Computed values

Compound	Symmetry	System	Theory	Remark	Result	lab value
VWMoSi6	Fmm2, No. 42	neutral C_i, 27 atoms/cell	GGA-PBE	doubtful: the average over energy may be far from the value at the Fermi level itself, and can even change the other way	density of states within about 0.4 eV of the Fermi level 0.287 states/eV per atom	-
ordered W0.5Mo0.5Al5	P312, No. 149	Zn_Al (site 3 of 5), sublattice concentration 1/30	GGA-PBE	-	density of states within about 0.4 eV of the Fermi level 0.204 states/eV per atom	-
In2NSb	R3m, No. 160	(11-20) surface plane, slab thickness = 3.9 Å	GGA-PBEsol	-	mean distance to the nearest neighbour 2.259 Å; distance between the film's outermost nuclei 3.300 Å; shortest distance between two atoms 2.077 Å	-
MoSnSi	P3_212, No. 153	(0001) surface plane, slab thickness = 11.7 Å	GGA-PBEsol	-	work function 4.29 eV	-
InTeI	P2_1/c, No. 14	sheet, 2L	r2SCAN+rVV10	-	ionization potential 6.09 eV	-
metacinnabar (mercury sulfide)	-	-	AM05	-	computed band gap 0.00 eV	HgS (F-43m): optical gap = 0.54 eV (film, absorption edge from transmission and reflection)
MnFeAs	P-62m, No. 189	-	r²SCAN	-	net magnetic moment 1.60 μB per atom	-
MoSeTe	P-3m1, No. 164	sheet, 4L	PBE0@PBE	-	computed band gap 1.49 eV	-
LaB5P	P4mm, No. 99	-	PET-OMat-S (machine-learned potential)	-	formation energy -0.24 eV per atom	-
Fe3Al2Si3	P-1	(100) surface, 8.4 Å film	GGA-PBEsol	-	mean distance to the nearest neighbour 2.295 Å; distance between the film's outermost nuclei 7.597 Å; shortest distance between two atoms 2.213 Å	-
ordered PbS0.5Se0.5	R-3m, No. 166	neutral Se_Pb, 28 atoms/cell	GGA-PBE	-	mean outward shift of the defect site's first shell of neighbours 0.065 Å; largest shift of a host atom 0.156 Å	-
BaNaCuO2	C2/c, No. 15	-	MACE-MPA-0 (machine-learned potential)	-	formation energy -1.63 eV per atom	-
inverse Heusler Mn2RuSi	F-43m, No. 216	(110) surface plane, slab thickness = 4.0 Å	GGA-PBEsol	doubtful	mean distance to the nearest neighbour 2.443 Å; shortest distance between two atoms 2.423 Å	-
Hf2SSeTe2	Cm, No. 8	-	PBE+D3(BJ)	-	formation energy -1.14 eV per atom	-
L12 Ni3Fe	Pm-3m, No. 221	-	LDA	-	spin polarisation near the Fermi level -51.84 %; largest spin moment on one atom 2.707 μB	ordered moment = 2.97 μB (for Fe, neutron diffraction)
rhombohedral CrCl3	R-3	sheet, 2 layers	r²SCAN	-	electron affinity 4.85 eV	-
alpha-quartz germania	-	(0001) surface plane, slab thickness = 11.4 Å	MACE-MPA-0+D3(BJ) (machine-learned potential)	-	surface energy 0.76 J/m²	-
HfS2	-	Br substituting for S in a sheet, 1 in 24	GGA-PBEsol	-	computed widest gap near the Fermi level 1.121 eV; computed gap between filled and empty levels 0.000 eV	-
InGaAl3As5	Cm, No. 8	-	HSEsol	-	computed band gap 1.75 eV	-
WMo2S6	Cm, No. 8	sheet, number of layers: 1	PBE+D3(BJ)	-	electron affinity 4.01 eV	-
ordered Si1.5Ge0.5C	I-4m2, No. 119	(100) surface plane, slab thickness = 8.2 Å	GGA-PBE	doubtful: it includes the strain energy of another functional's geometry	surface energy 1.14 J/m²	-
In3P2As	Imm2	-	r²SCAN	-	volume 26.6 Å³ per atom	-
GeSi2N4	Pm, No. 6	-	HSE06@PBE	-	computed band gap 4.99 eV	-
CsKMg2F6	Fm-3m, No. 225	-	PBE+D3	-	mean electron effective mass 0.48 electron masses	-
ordered Hf0.5Zr0.5O2	P2_1/c, No. 14	(001) surface plane, slab thickness = 5.4 Å	GGA-PBEsol	-	mean distance to the nearest neighbour 1.962 Å; distance between the film's outermost nuclei 4.246 Å; shortest distance between two atoms 1.943 Å	-
monoclinic hafnia	-	(001) surface plane, slab thickness = 5.3 Å	GGA-PBE	-	ionization potential 7.04 eV	-
InGaS3	R3c, No. 161	(11-20) surface plane, slab thickness = 6.4 Å	r2SCAN+D3(BJ)	-	computed band gap 1.65 eV	bulk InGaS3 (P61): band gap = 2.73 eV (imaging spectroscopic ellipsometry)
rock-salt cadmium selenide	-	(110) surface plane, slab thickness = 4.0 Å	GGA-PBEsol	-	mean distance to the nearest neighbour 2.585 Å; distance between the film's outermost nuclei 2.366 Å; shortest distance between two atoms 2.585 Å	-
ordered Ge0.75Sn0.25	P-3m1, No. 164	(10-10) surface plane, hydrogen-terminated film, 3.6 Å thick	GGA-PBE	doubtful: it includes the strain energy of another functional's geometry	surface energy relative to the bulk and H2 molecules 0.305 J/m²	-
HfPtBi	I4mm	(110) surface, 4.8 Å film	WC	-	work function 4.05 eV	-
Si4C3Ge	P-4m2, No. 115	neutral C_Si (next to 2 C), 32 atoms/cell	GGA-PBEsol	-	density of states within about 0.4 eV of the Fermi level 0.143 states/eV per atom	-
CuBS2	I-42d, No. 122	(110) surface plane, slab thickness = 7.1 Å	LDA	doubtful: it includes the strain energy of another functional's geometry	surface energy 0.75 J/m²	-